CsPt2Se3 [R-3m] by PBEsol => lattice parameter along the a axis 7.431 angstrom, cell parameter along the c axis 20.96 angstrom, density ρ 7.555 g/cm^3, nearest-neighbor distance averaged over all atoms 2.630 angstrom, average distance from Cs to its 19 nearest neighbors 4.063 angstrom
copper(II) oxide [P4_2/mmc], N_{O}, 1/16 substitution by PBEsol => lattice parameter along the a axis 2.895 angstrom, cell parameter along the c axis 5.093 angstrom, average bond length at the dopant site (4 nearest neighbors) 1.889 angstrom, relative change in mean atomic volume -0.345 %
shandite-type Co3Sn2S2 by PBE => lattice parameter along the a axis 5.385 angstrom, cell parameter along the c axis 13.18 angstrom [expt.: a = 5.375 Å (shandite, X-ray diffraction)]
Pt2HgSe3 [P-3m1] by r2SCAN => lattice parameter along the a axis 7.430 angstrom, cell parameter along the c axis 5.403 angstrom [expt.: a = 7.348, c = 5.295 Å (powder X-ray diffraction)]
NiCuSi [F-43m] by PBEsol => lattice parameter along the a axis 5.372 angstrom
CdZn5S6 [P3m1], As substituting for S (site 2 of 6), 1 in 18 by r2SCAN => lattice parameter along the a axis 3.853 angstrom, cell parameter along the c axis 19.21 angstrom, average bond length at the dopant site (4 nearest neighbors) 2.441 angstrom, relative change in mean atomic volume 0.626 %
α-TiCl3 [R-3] by PBE+D3(BJ) => lattice parameter along the a axis 5.955 angstrom, cell parameter along the c axis 17.61 angstrom [expt.: a = 6.122, c = 17.5 Å (α, hexagonal axes of rhombohedral cell)]
W2S3Te [R3m] by PBE+D3(BJ) => lattice parameter along the a axis 3.235 angstrom, cell parameter along the c axis 37.54 angstrom
Cd2Zn2SeTe3 [R3m] by PBE => lattice parameter along the a axis 4.448 angstrom, cell parameter along the c axis 43.71 angstrom
TiCu6Ga [P4/mmm], Li_{Ga}, 1/4 substitution by PBE => lattice parameter along the a axis 3.759 angstrom, cell parameter along the c axis 7.264 angstrom, average bond length at the dopant site (12 nearest neighbors) 2.605 angstrom, relative change in mean atomic volume -0.551 %
Ti5C2N3 [I4/mmm], W substituting for Ti (next to 1 C and 5 N), 20% W by PBE => lattice parameter along the a axis 3.041 angstrom, cell parameter along the c axis 21.50 angstrom, average bond length at the dopant site (6 nearest neighbors) 2.158 angstrom, relative change in mean atomic volume 1.318 %
TaCuAl [Amm2] by r2SCAN => lattice parameter along the a axis 8.029 angstrom, unit-cell parameter b 5.032 angstrom, cell parameter along the c axis 8.523 angstrom